Simulation summary

At the DFT-r2SCAN level, K2SrTa2O7 in I4/mmm (at 6 GPa) shows a calculated minimum direct band gap of 3.017 eV. At the DFT-HSE06 level, Mg3MoO6 in R3 shows a calculated minimum direct band gap of 4.020 eV. According to DFT-HSE06, LiVCoAl in F-43m (+2.4% biaxial strain in the (001) plane, other dimensions held) has a calculated minimum direct band gap of 1.233 eV, a strain energy of 14.62 meV atom⁻¹ and a mean in-plane stress (negative in compression) of 8.037 GPa. At the mBJ level, Sr2SiO4 (strontium orthosilicate) in I4/mmm shows a calculated minimum direct band gap of 6.395 eV. At the GW (G₀W₀@r2SCAN) level, ordered In0.875Al0.125P in F-43m (lattice parameters set to In7AlAs8 values) shows a calculated minimum direct band gap of 0.929 eV. At the vdW-DF2 level, Si7C in I-42m (at 7.5 gigapascals) shows a calculated minimum direct band gap of 0.749 eV. According to GW (G₀W₀@HSE06), Mg3Zn3S4Se2 in P4mm has a calculated minimum direct band gap of 2.252 eV. According to DD-RSH-CAM, Au2CdI4 in P-42m (on the lattice of Ag2CdI4) has a calculated minimum direct band gap of 2.562 eV. At the DFT-HSE06 level, BiSbO4 (bismuth antimonate) in I41/a shows a calculated minimum direct band gap of 3.855 eV. According to DFT-HSE06, ordered Sc0.5Ga0.25Al0.25N in P4/mmm ((001) in-plane biaxial strain of +2.4%) has a calculated minimum direct band gap of 1.888 eV, a strain energy of 14.33 meV atom⁻¹ and a mean in-plane stress (negative in compression) of 8.965 GPa. According to DFT-HSE06, Ba3PCl3 in Pm-3m has a calculated minimum direct band gap of 1.522 eV. According to DD-r2SCANH, ScSeF in P63/mmc (lattice parameters set to YSeF values) has a calculated minimum direct band gap of 2.151 eV. According to DFT-r2SCAN, Sc2Se2Te in Immm ((100) in-plane biaxial strain of +1%) has a calculated minimum direct band gap of 1.535 eV. At the DFT-HSE06 level, wurtz-stannite Ag2ZnSiS4 shows a calculated minimum direct band gap of 2.585 eV. Experiment gives Ag2ZnSiS4 (monoclinic, Pc) a band gap of 3.28 eV (direct). According to DFT-HSE06, LiTlSSe in I212121 has a calculated minimum direct band gap of 1.855 eV. According to DFT (LDA), B2Al4P5As in P3m1 has a calculated minimum direct band gap of 0.709 eV. At the revM06 level, BiGaO3 in Cm ((001) in-plane biaxial strain of +1%) shows a calculated minimum direct band gap of 6.151 eV. At the DFT (LDA) level, NaLuSb2O6 in R3 shows a calculated minimum direct band gap of 2.024 eV. At the RS-DDH level, KSrRhF6 in P312 ((11-20) in-plane biaxial strain of +0.5%) shows a calculated minimum direct band gap of 7.381 eV. At the DFT-HSE06 level, Cd4Zn2SeS3Te2 in C2 shows a calculated minimum direct band gap of 1.479 eV. At the DFT-HSE06 level, InAlN2 in P3m1 (+0.75% uniaxial strain along [0001]) shows a calculated minimum direct band gap of 1.680 eV. Experimentally, Al0.5In0.5N (alloy, wurtzite, P63mc) has an optical gap of 2.56 eV (film, sputtered on sapphire, degenerate n-type 10^20-10^21 cm-3, Burstein-Moss shifted). According to HSE03, CaFe2S4 in I4/m has a calculated minimum direct band gap of 2.565 eV, a direction-averaged hole mass m_h (harmonic mean) of 1.161 m_e, a modulus of rigidity (Hill average) of 14.40 GPa, an isotropic Young's modulus in the Voigt–Reuss–Hill (VRH) scheme of 33.87 GPa, a maximum atom-resolved spin moment of 3.747 Bohr magnetons and a ν (Hill average) of 0.176. According to DFT-HSE06, BeZn2Te3 in P3m1 has a calculated minimum direct band gap of 2.681 eV. At the DFT-HSE06 level, β-zinc molybdate shows a calculated minimum direct band gap of 3.552 eV. When ZnMoO4 (P2/c) is measured, the band gap is 3.22 eV (wolframite). According to BEEF-vdW, Sr5Se4Te in Immm (+3.6% uniaxial strain along [001]) has a calculated minimum direct band gap of 2.222 eV. According to evGW0@r2SCAN, Cs2Sn2BrCl5 in Cm has a calculated minimum direct band gap of 4.677 eV. At the evGW@r2SCAN level, R-Nb2O5 in C2/m shows a calculated minimum direct band gap of 5.197 eV. Measurements on Nb2O5 (orthorhombic, Pbam) find a band gap of 3.5 eV. At the DFT-HSE06 level, GaVO4 (gallium vanadate) in Cmcm (lattice parameters set to AlVO4 values) shows a calculated minimum direct band gap of 4.845 eV. According to DFT (LDA), ordered Ga0.75Al0.25P0.75Sb0.25 in Amm2 (lattice parameters set to Ga3AlP3As values) has a calculated minimum direct band gap of 0.193 eV. According to DFT-HSE06, SrAgRhH6 in F-43m has a calculated minimum direct band gap of 4.664 eV. At the DFT-HSE06 level, CdSe in P3121 (remark: doubtful) shows a calculated minimum direct band gap of 1.117 eV. When CdSe (P63mc) is measured, the band gap is 1.7 eV (300 K). At the rev-vdW-DF2 level, SiO2 (silica) in Ibam ((010) in-plane biaxial strain of -2.4%) shows a calculated minimum direct band gap of 5.814 eV. When unstrained SiO2 (P42/mnm) is measured, the optical gap is 8.75 eV (single crystal, 290 K, optical absorption threshold).